First-principles data

PBE+D3(BJ) run on vanadium tin selenide (VSnSe4) (P3m1, No. 156), (0001) in-plane biaxial strain of -3% finished: DOS within ~0.2 eV of EF = 0.351 states/eV per atom, DOS spin polarization near EF = 60.58 %, highest spin moment of any atom = 1.202 μB, E_strain = 15.55 meV/atom, mean biaxial stress (tension positive) = -3.842 GPa
PBEsol run on potassium lithium vanadium fluoride (KLiVF6) (F-43m, No. 216) finished: DOS within ~0.2 eV of EF = 0.785 states/eV per atom, DOS spin polarization near EF = 100 %, highest spin moment of any atom = 0.958 μB
PBE run on gupeiite (triiron silicide) finished: DOS within ~0.2 eV of EF = 0.853 states/eV per atom, average Fermi velocity = 2.088 10⁵ m/s, DOS spin polarization near EF = 14.06 %, highest spin moment of any atom = 2.476 μB; vs measured: ordered moment = 2.2 μB (for Fe)
r2SCAN run on WSi2 (tungsten silicide) (P6/mmm, No. 191) finished: DOS within ~0.2 eV of EF = 0.400 states/eV per atom, average Fermi velocity = 8.388 10⁵ m/s
PBE run on Fe-Pt-Au-Ni compound FePtAuNi (Pmmm, No. 47) (remark: not the ground state) finished: DOS within ~0.2 eV of EF = 0.957 states/eV per atom, average Fermi velocity = 2.652 10⁵ m/s, DOS spin polarization near EF = -68.27 %, highest spin moment of any atom = 3.169 μB
PBEsol run on hafnium zirconium carbide (HfZr3C4) (C2/m, No. 12), (010) biaxial strain, ε∥ = +3%, ε⊥ = 0 finished: DOS within ~0.2 eV of EF = 0.155 states/eV per atom
r2SCAN run on Pt3NiGe2Si2 (Pm, No. 6) finished: DOS within ~0.2 eV of EF = 0.251 states/eV per atom
LDA run on RhO2 (rhodium(IV) oxide) (P4_2/mnm, No. 136), +1.5% [110] uniaxial strain finished: DOS within ~0.2 eV of EF = 0.586 states/eV per atom, E_strain = 3.291 meV/atom, stress along the uniaxial loading direction (positive for tension) = 6.719 GPa
MS2 run on rock-salt TaC (Fm-3m) finished: DOS within ~0.2 eV of EF = 0.308 states/eV per atom, average Fermi velocity = 9.778 10⁵ m/s
revTPSS run on titanium iridium nickel silicide (TiIr2NiSi4) (Pm, No. 6) finished: DOS within ~0.2 eV of EF = 0.551 states/eV per atom
PBEsol run on CoPtNi6 (Fm-3m) finished: DOS within ~0.2 eV of EF = 1.540 states/eV per atom, DOS spin polarization near EF = -76.84 %, highest spin moment of any atom = 1.851 μB
BLYP run on Fe-Co-Pt-Ni compound FeCo3PtNi3 (P4mm, No. 99), +1% [001] uniaxial strain finished: DOS within ~0.2 eV of EF = 1.040 states/eV per atom, DOS spin polarization near EF = -65.93 %, highest spin moment of any atom = 2.734 μB
PBE run on RuNiSnSi (Pmn21) finished: DOS within ~0.2 eV of EF = 0.439 states/eV per atom
WC run on ReWS3Te (P3m1, No. 156) finished: DOS within ~0.2 eV of EF = 0.444 states/eV per atom
PBE run on zirconium molybdenum nitride (ZrMoN2) (R-3m, No. 166) finished: DOS within ~0.2 eV of EF = 0.545 states/eV per atom, average Fermi velocity = 4.751 10⁵ m/s, Voigt–Reuss–Hill shear modulus = 117.0 GPa, polycrystalline Young's modulus (Hill) = 308.4 GPa, elastic stiffness constant C11 = 414.4 GPa, elastic stiffness constant C12 = 207.5 GPa
PBEsol run on Mo2NbCN2 (Pm, No. 6) finished: DOS within ~0.2 eV of EF = 0.420 states/eV per atom